Computed values

Ta2W4Mo (R-3m), -0.8% uniaxial strain along [0001] by EAM (force field) (remark: without LO-TO splitting) → highest-frequency Γ mode without LO–TO splitting 219 cm⁻¹
MoVNb2 (Fm-3m) by r2SCAN meta-GGA (remark: without LO-TO splitting) → highest-frequency Γ mode without LO–TO splitting 253 cm⁻¹
α-VSr2O4, +1% biaxial strain in the (001) plane by DFT (PBEsol) (remark: without LO-TO splitting) → highest-frequency Γ mode without LO–TO splitting 547 cm⁻¹; vs observed: unstrained VSr2O4 (I4/mmm): highest zone-centre phonon = 605 cm⁻¹ (polycrystal, 280 K, Lorentz fit to infrared reflectivity)
TaSnSe2 (P-6m2), -0.75% uniaxial strain along [1-100] by HSE06 hybrid DFT (remark: without LO-TO splitting) → highest-frequency Γ mode without LO–TO splitting 291 cm⁻¹
ZnMg2O3 (Cc), +2.4% biaxial strain in the (001) plane by r2SCAN meta-GGA (remark: without LO-TO splitting) → highest-frequency Γ mode without LO–TO splitting 539 cm⁻¹
ZrBaSe3 (Cmmm), on the lattice of BaZrS3 by MACE-MPA-0 (machine-learned potential) (remark: without LO-TO splitting) → highest-frequency Γ mode without LO–TO splitting 265 cm⁻¹
Sr2IrBiO6 (P-1) by DFT (PBEsol) (remark: not the ground state; without LO-TO splitting) → highest-frequency Γ mode without LO–TO splitting 631 cm⁻¹
AlZn2Ti (P4/mmm) by r2SCAN meta-GGA (remark: without LO-TO splitting) → highest-frequency Γ mode without LO–TO splitting 353 cm⁻¹
Cr3N (P6_322), -3% biaxial strain in the (0001) plane by DFT (PBEsol) (remark: without LO-TO splitting) → highest-frequency Γ mode without LO–TO splitting 760 cm⁻¹
TlRb2NO4 (Imm2) by r2SCAN+D3(BJ)-ATM (remark: without LO-TO splitting) → highest-frequency Γ mode without LO–TO splitting 902 cm⁻¹
PdSe2F (C222_1), +1% uniaxial strain along [100] by MACE-MPA-0 (machine-learned potential) (remark: without LO-TO splitting) → highest-frequency Γ mode without LO–TO splitting 291 cm⁻¹
Al4PtIr (C2/m) by DFT (PBEsol) (remark: without LO-TO splitting) → highest-frequency Γ mode without LO–TO splitting 431 cm⁻¹
ordered CdS0.5Se0.25Te0.25 (P-4m2) by Stillinger-Weber (force field) (remark: without LO-TO splitting) → highest-frequency Γ mode without LO–TO splitting 366 cm⁻¹
Al2NiCo (P4/mmm), on the lattice of CoNiZn2 by DFT (PBEsol) (remark: without LO-TO splitting) → highest-frequency Γ mode without LO–TO splitting 391 cm⁻¹
GeO2 (I4_1/amd) by MACE-MPA-0 (machine-learned potential) (remark: without LO-TO splitting) → highest-frequency Γ mode without LO–TO splitting 746 cm⁻¹; vs observed: GeO2 (rutile-type, P42/mnm): highest zone-centre phonon = 873 cm⁻¹ (300 K, micro-Raman spectroscopy)
TaCa2N3 (C2/c) by r2SCAN meta-GGA (remark: without LO-TO splitting) → highest-frequency Γ mode without LO–TO splitting 776 cm⁻¹
BiSbAlS4Br (Cm) by rVV10 (remark: without LO-TO splitting) → highest-frequency Γ mode without LO–TO splitting 336 cm⁻¹
ZnHg3PbTe5 (R3m) by PET-OMAD-S (machine-learned potential) (remark: without LO-TO splitting) → highest-frequency Γ mode without LO–TO splitting 174 cm⁻¹
AlMo4SiN2 (P-6m2) by DFT (PBEsol) (remark: without LO-TO splitting) → highest-frequency Γ mode without LO–TO splitting 615 cm⁻¹
Fr2Tl2I3Br (Pm), +2% uniaxial strain along [001] by r2SCAN meta-GGA (remark: without LO-TO splitting) → highest-frequency Γ mode without LO–TO splitting 73 cm⁻¹
Ga2BiLaO6 (R3) by SG4 (remark: without LO-TO splitting) → highest-frequency Γ mode without LO–TO splitting 684 cm⁻¹
GeBi2Te4 (R-3m), at 1.5 GPa by DFT-LDA (remark: without LO-TO splitting) → highest-frequency Γ mode without LO–TO splitting 157 cm⁻¹; vs observed: GeBi2Te4 (R-3m) at ambient pressure: highest zone-centre phonon = 152 cm⁻¹ (single crystal, 300 K, Raman scattering)
NaCO3 (R-3c) by DFT (PBEsol) (remark: without LO-TO splitting) → highest-frequency Γ mode without LO–TO splitting 1441 cm⁻¹
Pt3Mg2As (R-3m) by DFT (PBEsol) (remark: without LO-TO splitting) → highest-frequency Γ mode without LO–TO splitting 286 cm⁻¹
C15 Co2Ta by r2SCAN meta-GGA (remark: without LO-TO splitting) → highest-frequency Γ mode without LO–TO splitting 381 cm⁻¹
TlSnCsCl6 (P312) by r2SCAN meta-GGA (remark: without LO-TO splitting) → highest-frequency Γ mode without LO–TO splitting 239 cm⁻¹
Sn6S2SeTe3 (C2/m) by DFT (PBEsol) (remark: without LO-TO splitting) → highest-frequency Γ mode without LO–TO splitting 152 cm⁻¹
MgO2 (Pa-3), -1.5% biaxial strain in the (001) plane by DFT (PBEsol) (remark: without LO-TO splitting) → highest-frequency Γ mode without LO–TO splitting 917 cm⁻¹
SnHgNa2S3Te (Cm) by DFT (PBEsol) (remark: without LO-TO splitting) → highest-frequency Γ mode without LO–TO splitting 335 cm⁻¹
Y3SbBi2 (P-3m1) by MACE-MPA-0 (machine-learned potential) (remark: without LO-TO splitting) → highest-frequency Γ mode without LO–TO splitting 157 cm⁻¹
CoRh2Mo3 (P-6m2) by DFT (PBEsol) (remark: without LO-TO splitting) → highest-frequency Γ mode without LO–TO splitting 242 cm⁻¹
ordered Cd0.75Zn0.25Se0.75Te0.25 (Cm) by HSE06 hybrid DFT (remark: without LO-TO splitting) → highest-frequency Γ mode without LO–TO splitting 191 cm⁻¹